First-principles data

When a neutral interstitial H atom (H_i) in wurtzite cadmium(II) telluride [No. 186] (supercell of 36 atoms) is calculated with AM05, the calculated maximum bandgap in the neighbourhood of the Fermi energy is 0.804 eV and the calculated electronic gap between occupied and empty levels is 0.000 eV. In the lab, CdTe (P63mc) shows a band gap of 1.47 eV (film, UV-Vis absorption). When a Heusler Ni2MnSn(110) slab [No. 225] (film thickness 8.6 Å) is calculated with PBE, the surface energy σ is 1.2 J/m2.